Calculated properties

We ran PBE+D3(BJ) on a freestanding sheet of TaSe2 (C2/m, monoclinic) (thickness 1 layer) and found that its work function is 4.87 eV. Experiment gives TaSe2 (P63/mmc) a work function of 5.5 eV (film, 4 layers, in-situ ultraviolet photoemission).

We ran vdW-DF-cx on Ni2B (101) (I4/mcm, tetragonal) (d_slab = 6.4 Å) and found that its work function is 5.04 eV.